Calculated properties

An ultrathin sheet of antimony telluride was studied in HSE06@PBE (remark: doubtful: the step to a band edge, which was taken from another method's bands, may not hold here), where its theoretical energy gap equals 1.06 eV.

SrAl6ZrO12 (C2, monoclinic) (-1% biaxial strain in the (100) plane) was studied in HSE06@PBE, where its theoretical energy gap equals 5.45 eV.

Within r²SCAN+D3(BJ), PbSnSb2 (R3m, rhombohedral) (remark: doubtful: so small a gap may close between the k-points) is found to have a theoretical energy gap of 0.07 eV.

Ba2LaVO6 (C2/m, monoclinic) was studied in WC, where its theoretical energy gap equals 1.58 eV.

Bi2TaSbO8 (Immm, orthorhombic) was studied in SCAN, where its theoretical energy gap equals 0.63 eV.

Within r²SCAN, WGeSi (C2/m, monoclinic) (+2.4% biaxial strain in the (010) plane, other dimensions held) is found to have a theoretical energy gap of 0.00 eV.

Within HSE06@PBE, pyrargyrite silver thioantimonite is found to have a theoretical energy gap of 1.00 eV. Measurements on it find an optical gap of 1.93 eV (pyrargite, single crystal, 300 K, absorption edge).

An ultrathin sheet of Hf2ZrS4Se2 (+3.2% uniaxial strain along a shortest lattice vector, other dimensions held) was studied in GLLB-SC, where its theoretical energy gap equals 2.29 eV.

Within GGA-PBE, BaZnOSe (Pm, monoclinic) (-1.5% biaxial strain in the (001) plane) is found to have a theoretical energy gap of 0.86 eV.

ordered ScIn0.5Ga0.5O3 (P-3m1, trigonal) (-1.5% uniaxial strain along [0001]) was studied in r²SCANh, where its theoretical energy gap equals 3.33 eV.

Within PBE0@PBE, an ultrathin sheet of Mo3S4Te2 is found to have a theoretical energy gap of 2.74 eV.

MgPt (R-3m, rhombohedral) was studied in r²SCAN+rVV10, where its theoretical energy gap equals 0.00 eV.

Within revPBE, zinc oxide (P42/mnm, tetragonal) is found to have a theoretical energy gap of 0.94 eV. In the lab, ZnO (phase not stated) shows a band gap of 3.2 eV (probably optical gap).

2H-silicon carbide (P63mc, hexagonal) (at 10 GPa) was studied in B3PW91, where its theoretical energy gap equals 3.70 eV. Experimentally, SiC (2H, P63mc) at ambient pressure has a band gap of 3.2 eV.

ordered BaZr0.5Ti0.5O3 (P4/mmm, tetragonal) was studied in PBE+U, where its theoretical energy gap equals 2.36 eV. In experiments on BaZr0.5Ti0.5O3 (alloy, Pm-3m), the band gap is 3.3 eV (diffuse reflectance).

Ga3PAs2 (P3m1) (+1.12% shear strain between [1-100] and [0001]) was studied in WC, where its theoretical energy gap equals 0.67 eV.

Cu2O (Pn-3m) was studied in GW (G₀W₀@PBE), where its theoretical energy gap equals 1.21 eV. Experiment gives Cu2O (Pn-3m) a band gap of 2.1 eV (298 K).

Rb2KInF6 (Fm-3m) (+1.2% biaxial strain in the (001) plane) was studied in HSE06@PBE, where its theoretical energy gap equals 7.45 eV.

Hf3Zr2C2N3 (R3m) (+0.8% biaxial strain in the (0001) plane) was studied in GGA-PBE, where its theoretical energy gap equals 0.00 eV.

chromium dioxide (P42nm, tetragonal) was studied in GGA-PBE (remark: not the ground state), where its theoretical energy gap equals 0.00 eV.

Within GGA-PBE, an ultrathin sheet of BiScTe3 is found to have a theoretical energy gap of 1.34 eV.

PbSiP2 (P3m1, trigonal) (+1.6% biaxial strain in the (0001) plane, other dimensions held) was studied in HSEsol, where its theoretical energy gap equals 0.85 eV.

Within HSE, HfNiGe (F-43m, cubic) (-1% biaxial strain in the (001) plane) is found to have a theoretical energy gap of 0.71 eV.

lithium bromide (F-43m, cubic) was studied in LDA, where its theoretical energy gap equals 4.97 eV. In the lab, LiBr (rock salt, Fm-3m) shows a band gap of 7.6 eV (mostly low-temperature values).

Within revPBE, ordered Ta0.5Nb0.5Mo (P2/m, monoclinic) is found to have a theoretical energy gap of 0.00 eV.

BAlN2 (P-4m2) (-0.5% biaxial strain in the (001) plane) was studied in HSE06@PBE, where its theoretical energy gap equals 4.48 eV.

TiSnS4 (P-3m1) was studied in GW (G₀W₀@PBE), where its theoretical energy gap equals 1.12 eV.

Within PBE+D3(BJ), cubic barium chloride (Fm-3m, cubic) is found to have a theoretical energy gap of 5.65 eV.

K4SbTaO6 (P3, trigonal) (-3% uniaxial strain along [0001]) was studied in HSE06@PBE, where its theoretical energy gap equals 4.36 eV.

Cd4Zn2S3Se3 (P3m1, trigonal) was studied in PBEsol0, where its theoretical energy gap equals 2.31 eV.

Pr3CdC (Pm-3m, cubic) was studied in PBE+D4+U, where its theoretical energy gap equals 0.00 eV.

ordered Al0.5In1.5NAs (Pm, monoclinic) (-2.25% uniaxial strain along [100]) was studied in SCAN, where its theoretical energy gap equals 0.00 eV.